DFT results

When Co2InGaO5 in P63/mmc is calculated with r2SCAN, the magnetization M is 0.0 μ_B/atom.
When anatase HfO₂ in I4₁/amd, tetragonal (+0.5% biaxial strain in the (001) plane) is calculated with PBEsol (remark: doubtful), the m_h* (harmonic average over directions) is 1.036 m0.
When vacancy-ordered double perovskite Rb₂SnCl₆ (+3% uniaxial strain along [110]) is calculated with PBEsol (remark: doubtful), the m_h* (harmonic average over directions) is 1.476 m0.
When Ga3P2As in P3m1 (+2.25% uniaxial strain along [0001]) is calculated with PET-OMat-S (machine-learned potential), the volume is 22 Å³/atom.
When Zr₃Cu₄Ge₂ in P-62m, hexagonal is calculated with SevenNet-0 (machine-learned potential), the volume is 16 Å³/atom.
When NaGe in Fd-3m, cubic is calculated with LDA, the ⟨v_F⟩ is 6.659 10⁵ m/s.
We ran PBEsol on ordered Pd₂Ge₀.₅Si₀.₅ in C2/m, monoclinic (-2.4% biaxial strain in the (001) plane) and found that its calculated energy band gap is 0.0 eV.
We ran PBE on Zr₁₀SiAsSb₆ in P-31m, trigonal (+2% uniaxial strain along [0001], other dimensions held) and found that its D(E) averaged from about 0.4 eV below to about 0.4 eV above E_F is 0.500 states/eV per atom.
We ran PBEsol on CaC6 in Pm-3m and found that its ΔH_f is 1.9 eV per atom.
When IrCoAl2 in P4/mmm is calculated with LDA, the ΔH_f is -0.9 eV per atom.
We ran HSE06@PBE on LiBO2 in P21/c (-1.5% biaxial strain in the (001) plane, other dimensions held) and found that its calculated energy band gap is 7.6 eV. In the lab, unstrained LiBO2 (P21/c) shows an optical gap of 7.56 eV (vacuum-UV transmission cutoff).
We ran PBE on ordered Zr₀.₅Ti₀.₅Si₂ in Amm2, orthorhombic (-0.5% uniaxial strain along [010]) and found that its total density of states (TDOS) at E_F is 0.201 states/eV per atom, its E_strain is 0.268 meV per atom and its uniaxial tensile stress (negative in compression) is -0.998 GPa.
When GeSiN₂O in P2₁, monoclinic (+3% biaxial strain in the (100) plane) is calculated with PBE (remark: doubtful), the m_h* (harmonic average over directions) is 5.545 m0.
We ran PBE on Ru11Mo in Pmm2 (+1% uniaxial strain along [100]) and found that its calculated energy band gap is 0.0 eV.
We ran PBE on Na₂CuSi₂O₆ in P2₁/c, monoclinic and found that its magnetization M is 0.1 μ_B/atom.
We ran rev-vdW-DF2 on Sc₂Ge₂O₅ in P-3m1, trigonal and found that its volume is 13 Å³/atom.
When LaRh3Ga2 in P6/mmm (+1% biaxial strain in the (0001) plane) is calculated with PBEsol (remark: doubtful: the k-mesh, or the interpolation on it, may be too coarse), the D(E) averaged from about 0.2 eV below to about 0.2 eV above E_F is 0.571 states/eV per atom.
When a free-standing 2D crystal of VReS₄ (on the lattice of MoReS4) is calculated with PBEsol, the mean nearest-neighbour distance is 2.343 Å, the z_max − z_min of the atomic positions is 3.029 Å and the average distance from the V site to its 6 nearest neighbors is 2.339 Å.
When Ru2N in R-3m (+5.4% shear strain between [0001] and [1-100]) is calculated with MACE-MPA-0 (machine-learned potential), the E_strain is 4.960 meV per atom and the shear stress is 2.685 GPa.
When K₂La₂V₃O₁₀ in I4/mmm, tetragonal is calculated with PBE+U, the largest atomic spin magnetic moment is 1.010 μB.
We ran PBE on ScV2N2I in P-6m2 and found that its magnetization M is 0.1 μ_B/atom.
When CdSc2O4 in Fd-3m is calculated with WC, the calculated energy band gap is 2.7 eV.
When GaNbO₄ in Pmc2₁, orthorhombic (+1.5% shear strain between [100] and [010]) is calculated with SevenNet-0 (machine-learned potential), the E_strain is 0.448 meV per atom and the shear stress is 0.556 GPa.
When 3C-SiC in F-43m, cubic is calculated with HSE06, the calculated energy band gap is 2.4 eV. In experiments on it, the band gap is 2.3 eV (3C, indirect).